Simulation summary

At the r²SCAN level, Cd2ZnSeTe2 (P3m1) (+1.5% biaxial strain in the (0001) plane) shows an atomic volume of 31 A^3/atom.
According to PET-OMAD-S+D3(BJ) (machine-learned potential), Sn₄S₃Se₅ (Cm) has an atomic volume of 23 A^3/atom.
According to GGA-PBE, Nb2CN (P3m1) (-2% uniaxial strain along [1-100]) has an atomic volume of 14 A^3/atom.
According to GGA-PBE, monoclinic tungsten diphosphide has an atomic volume of 15 A^3/atom. As measured, it has a volume of 14.60 Å³/atom (diffraction).
According to PET-MAD-S 1.6 (machine-learned potential), LiCl (P63mc) (at 3 GPa) has an atomic volume of 19 A^3/atom. Experiment gives LiCl (Fm-3m) at ambient pressure a volume of 17.00 Å³/atom (diffraction).
According to MACE-MPA-0 (machine-learned potential), Ti₂HfSrBa₂O₉ (Cmmm) (-2% isotropic strain within the (001) plane) has an atomic volume of 13 A^3/atom.
According to PET-MAD-S 1.6 (machine-learned potential), PtW (P4/mmm) has an atomic volume of 15 A^3/atom.
According to GGA-PBEsol, Zn₃S₂Se (P3m1) has an atomic volume of 20 A^3/atom.
According to CHGNet 0.3.0 (machine-learned potential), manganese aluminate spinel (Fd-3m) (remark: not the ground state) has an atomic volume of 10 A^3/atom.
According to vdW-DF-cx, β-brass (ZnCu) has an atomic volume of 12 A^3/atom. Experiment gives it a volume of 12.77 Å³/atom (diffraction).
According to SCAN, cubic cadmium telluride (+2.4% isotropic strain within the (001) plane) has an atomic volume of 35 A^3/atom. When unstrained CdTe (F-43m) is measured, the volume is 34.01 Å³/atom (diffraction).
According to PBEsol+D3(BJ), BeLiSb (P6₃mc) has an atomic volume of 16 A^3/atom. Measurements on it find a volume of 16.78 Å³/atom (diffraction).
According to EAM (force field), CuCo (Cmme) has an atomic volume of 12 A^3/atom.
At the PET-OMat-S+D3(BJ) (machine-learned potential) level, ScInN2 (P3m1) shows an atomic volume of 12 A^3/atom.
According to PET-OMAD-S (machine-learned potential), Al₅Mg₂ (I4/mmm) (under uniaxial strain of -2.4% in the [110] direction) has an atomic volume of 17 A^3/atom.
According to MACE-MPA-0 (machine-learned potential), RhSr₂O₂S₂ (Imm2) (+3% isotropic strain within the (001) plane) (remark: doubtful: it relaxed to a cell whose proportions differ from the given one's by over 8%) has an atomic volume of 20 A^3/atom.
According to PET-OMat-S (machine-learned potential), Ni₃Co₄Mn (P-4m2) has an atomic volume of 11 A^3/atom.
According to bond-order (force field), CdZnTe2 (R3m) has an atomic volume of 31 A^3/atom.
At the GGA-PBE level, SnTiCa₂O₆ (Amm2) shows an atomic volume of 14 A^3/atom.
At the r²SCAN level, silver (Fm-3m) shows an atomic volume of 17 A^3/atom. In experiments on it, the volume is 17.06 Å³/atom (diffraction).
According to GGA-PBE, CrLa₂O₆ (I-42m) (-0.5% isotropic strain within the (001) plane) has an atomic volume of 16 A^3/atom. Experiment gives unstrained CrLa2O6 (C2/c) a volume of 14.26 Å³/atom (diffraction).
At the PET-OMat-S (machine-learned potential) level, W3Ta5 (Cmm2) shows an atomic volume of 17 A^3/atom.
According to MS2, indium antimonide-I has an atomic volume of 35 A^3/atom. Experiment gives InSb (F-43m) a volume of 34.12 Å³/atom (diffraction).
At the PBE+D3(BJ) level, bismuthinite (bismuth sulfide) (-1.2% isotropic strain within the (001) plane) shows an atomic volume of 24 A^3/atom. In experiments on unstrained Bi2S3 (Pnma), the volume is 25.11 Å³/atom (diffraction).